DFT results

Crystal & Symmetry & Method & Result & experiment \\
\hline
NaNO₂ & Imm2 & PBE & cell length a 3.660 Å; unit cell dimension b 5.475 Å; c lattice constant 5.617 Å & a = 3.642, b = 5.375, c = 5.653 Å (diffraction, on the paper's own axes) \\
ZnY₂BaO₅ & Pnma & revPBE+D3 & cell length a 12.327 Å; unit cell dimension b 5.712 Å; c lattice constant 7.075 Å & a = 7.07, b = 12.337, c = 5.709 Å (orthorhombic green phase (BaY2CuO5 type), (Pbnm setting, x-ray powder Rietveld refinement, on the paper's own axes) \\
tetragonal U₃Si & - & r²SCAN+D3 & cell length a 5.928 Å; c lattice constant 8.503 Å & a = 6.029, c = 8.696 Å (tI16) \\
CuSr₂O₂Cl₂ & I4/mmm & LDA & cell length a 3.876 Å; c lattice constant 15.252 Å & a = 3.97 Å \\
Cs₃Sb₂I₉ & P-3m1 & HSE06 & cell length a 8.629 Å; c lattice constant 10.470 Å & a = 8.407, c = 10.399 Å (layered polymorph, 300 K, powder XRD) \\
stannite-type SnCdCu₂Se₄ & - & r²SCAN+D3 & cell length a 5.820 Å; c lattice constant 11.397 Å & a = 5.825, c = 11.389 Å (295 K, powder XRD) \\
Heusler InMnCu₂ & - & r²SCANh & cell length a 6.199 Å & a = 6.186 Å (L2_1 (Heusler)) \\
ZnErCsSe₃ & Cmcm & PBEsol & cell length a 4.069 Å; unit cell dimension b 15.806 Å; c lattice constant 10.718 Å & a = 4.117, b = 15.816, c = 10.857 Å (153 K, diffraction, on the paper's own axes) \\
Au₂Hf & I4/mmm & vdW-DF2 & cell length a 3.690 Å; c lattice constant 9.021 Å & a = 3.52 Å (MoSi2 type) \\
CsCl-type OsTi & - & HSE06 & cell length a 3.070 Å & a = 3.077 Å (B2) \\
LaRhO3 & Pnma & vdW-DF3-opt2 & cell length a 5.802 Å; unit cell dimension b 7.879 Å; c lattice constant 5.467 Å & a = 5.7, b = 7.897, c = 5.524 Å (294 K, diffraction, on the paper's own axes) \\
Na₂SiO₃ & Cmc2₁ & vdW-DF2 & cell length a 10.638 Å; unit cell dimension b 6.142 Å; c lattice constant 4.896 Å & a = 10.43, b = 6.02, c = 4.81 Å (diffraction, on the paper's own axes) \\
Rh₃Th₇ & P6₃mc & r²SCAN+D4 & cell length a 9.957 Å; c lattice constant 6.276 Å & a = 10.031, c = 6.287 Å (D102) \\
Cu2SnS3 & Cc & LDA & cell length a 6.526 Å; unit cell dimension b 11.296 Å; c lattice constant 6.546 Å; lattice angle β 109.68 degrees & a = 6.66, b = 11.54, c = 6.66 Å (powder, XRD, on the paper's own axes) \\
ilmenite TiNiO₃ & - & PBE & cell length a 5.057 Å; c lattice constant 13.836 Å & a = 5.05, c = 13.85 Å (E2_2) \\
FeSi-type ReSi & - & vdW-DF2 & cell length a 4.908 Å & a = 4.775 Å (powder) \\